Calculated properties

* CaAl2Se4 [Cccm]: r²SCAN+rVV10 pressure coefficient of the highest-frequency mode 5.2 cm-1/GPa, Grüneisen parameter γ_i of the highest-wavenumber mode 0.46, minimum Grüneisen coefficient of vibrational modes with wavenumbers of at least 50 cm-1 0.1, bulk modulus B 39 GPa
* Cu7Ag [P4/mmm]: r²SCAN pressure coefficient of the highest-frequency mode 3.7 cm-1/GPa, Grüneisen parameter γ_i of the highest-wavenumber mode 2.38, minimum Grüneisen coefficient of vibrational modes with wavenumbers of at least 50 cm-1 1.92, bulk modulus B 152 GPa
* Sc4C3 [I-43d]: r²SCAN pressure coefficient of the highest-frequency mode 3.4 cm-1/GPa, Grüneisen parameter γ_i of the highest-wavenumber mode 0.67, minimum Grüneisen coefficient of vibrational modes with wavenumbers of at least 50 cm-1 0.48, bulk modulus B 118 GPa [measured: bulk modulus 157 GPa]
* Sc2Se2S [C2/m]: r²SCAN pressure coefficient of the highest-frequency mode 4.0 cm-1/GPa, Grüneisen parameter γ_i of the highest-wavenumber mode 0.69, minimum Grüneisen coefficient of vibrational modes with wavenumbers of at least 50 cm-1 0.35, bulk modulus B 55 GPa
* r-TiAl2: r²SCAN pressure coefficient of the highest-frequency mode 4.8 cm-1/GPa, Grüneisen parameter γ_i of the highest-wavenumber mode 1.52, minimum Grüneisen coefficient of vibrational modes with wavenumbers of at least 50 cm-1 1.29, bulk modulus B 118 GPa
* ScPtZn [Cmcm]: r²SCAN pressure coefficient of the highest-frequency mode 3.3 cm-1/GPa, Grüneisen parameter γ_i of the highest-wavenumber mode 1.77, minimum Grüneisen coefficient of vibrational modes with wavenumbers of at least 50 cm-1 0.0, bulk modulus B 131 GPa
* BaZnF4 [Cmc2_1]: r²SCAN pressure coefficient of the highest-frequency mode 11.0 cm-1/GPa, Grüneisen parameter γ_i of the highest-wavenumber mode 1.31, minimum Grüneisen coefficient of vibrational modes with wavenumbers of at least 50 cm-1 0.07, bulk modulus B 58 GPa
* Hg3AsSe4Br [P6_3mc]: r²SCAN+rVV10 pressure coefficient of the highest-frequency mode 1.2 cm-1/GPa, Grüneisen parameter γ_i of the highest-wavenumber mode 0.12, minimum Grüneisen coefficient of vibrational modes with wavenumbers of at least 50 cm-1 0.04, bulk modulus B 27 GPa
* L21 Pd2MnAl: r²SCAN pressure coefficient of the highest-frequency mode 3.6 cm-1/GPa, Grüneisen parameter γ_i of the highest-wavenumber mode 2.17, minimum Grüneisen coefficient of vibrational modes with wavenumbers of at least 50 cm-1 2.13, bulk modulus B 154 GPa
* NdOsSi3 [I4mm]: r²SCAN pressure coefficient of the highest-frequency mode 3.8 cm-1/GPa, Grüneisen parameter γ_i of the highest-wavenumber mode 1.18, minimum Grüneisen coefficient of vibrational modes with wavenumbers of at least 50 cm-1 1.18, bulk modulus B 129 GPa
* Sc6RhTe2 [P-62m]: r²SCAN (remark: In frozen waves, with the same functional and other k-points, the mode nearest to the one at 32 cm⁻¹ lies at 27i, so that frequency is doubtful) pressure coefficient of the highest-frequency mode 4.0 cm-1/GPa, Grüneisen parameter γ_i of the highest-wavenumber mode 1.21, minimum Grüneisen coefficient of vibrational modes with wavenumbers of at least 50 cm-1 1.0, bulk modulus B 77 GPa
* CaFe2O4-type BaGd2O4: r²SCAN pressure coefficient of the highest-frequency mode 5.3 cm-1/GPa, Grüneisen parameter γ_i of the highest-wavenumber mode 1.09, minimum Grüneisen coefficient of vibrational modes with wavenumbers of at least 50 cm-1 -0.2, bulk modulus B 115 GPa